GGA-PBEsol predicts that 15R-zinc(II) sulfide (remark: without LO-TO splitting) has a maximum zone-center phonon frequency (no LO-TO splitting) of 338 1/cm. Measurements on ZnS (F-43m) find a highest zone-centre phonon of 276.9 cm⁻¹ (inelastic neutron scattering at room temperature).
GGA-PBEsol gives rhombohedral lanthanum aluminum oxide a calculated band gap of 3.9 eV. In the lab, it shows a band gap of 5.6 eV (single crystal, optical measurement).
CHGNet 0.3.0 (machine-learned potential) gives Mn3Fe3Ge2 in #187 (uniaxial strain ε = -1.5% along [0001]) a volume of 12 Å^3/atom.
GGA-PBEsol gives BaAl2HfO6 in R32 a volume of 11 Å^3/atom.
GGA-PBEsol predicts that ordered Ga0.5Al0.5N in #123 has a volume of 9 Å^3/atom.
GGA-PBE predicts that rhombohedral Sb in R-3m (+1% uniaxial strain along [11-20]) (remark: doubtful: the average over energy may be far from the value at the Fermi level itself, and can even change the other way) has a mean density of states in a window of roughly ±0.2 eV centred on E_F of 0.063 states/eV per atom.
GGA-PBE gives NbWMoSi6 in #42 a ΔE_f of -0.4 eV atom⁻¹.
GGA-PBEsol gives Pb2STe in R-3m a mass per unit volume of 8.131 g/cm^3, a mean nearest-neighbour distance of 3.033 Å, a lattice parameter a of 4.363 Å, a length of lattice vector c of 21.34 Å and a shortest interatomic distance involving Pb of 2.979 Å.
GGA-PBEsol predicts that Sr2HfZrO6 in I4/m (+1.6% biaxial strain in the (001) plane) (remark: doubtful) has a reciprocal of the direction-averaged inverse hole effective mass of 2.086 mₑ.
GGA-PBE gives Ti2AlC MAX phase in P63/mmc (at 3 GPa) a volume of 14 Å^3/atom.
PET-OMat-S (machine-learned potential) gives K2LiBiCl6 in #123 a stiffness matrix element C11 of 58.42 GPa, a stiffness matrix element C12 of 9.23 GPa, a stiffness matrix element C13 of 8.18 GPa, a stiffness matrix element C33 of 18.78 GPa and a stiffness matrix element C44 of -1.67 GPa.
GGA-PBE predicts that CrVO4 in Cmmm (-3% uniaxial strain along [001], other dimensions held) has a mean density of states in a window of roughly ±0.2 eV centred on E_F of 0.363 states/eV per atom, a spin polarisation near the Fermi level of 89.48 %, a highest spin moment of any atom of 2.264 μB, a strain energy E_s of 13.54 meV per atom and a uniaxial stress (+ tensile, − compressive) of -14.42 GPa. In experiments on unstrained CrVO4 (Cmcm), the ordered moment is 2.1 μB (powder, for Cr, 4.2 K, low-resolution neutron diffraction).
HSE gives zinc-blende indium(III) nitride a calculated minimum direct band gap of 0.382 eV. Experiment gives it a band gap of 0.61 eV (zincblende, direct).
GGA-PBEsol gives K2OsBr6 in Fm-3m (+2% uniaxial strain along [001], other dimensions held) a mean density of states in a window of roughly ±0.2 eV centred on E_F of 0.537 states/eV per atom, a spin polarisation near the Fermi level of -96.47 %, a highest spin moment of any atom of 1.398 μB, a strain energy E_s of 0.734 meV per atom and a uniaxial stress (+ tensile, − compressive) of 0.414 GPa.
GGA-PBEsol gives SrCuNiAs2 in #119 (uniaxial strain ε = -3% along [100]) a volume of 18 Å^3/atom.
GGA-PBEsol predicts that La4LuSc3O12 in #2 (shear strain of +4.5% between the [010] and [100] directions) has an electron band mass of 1.38 mₑ.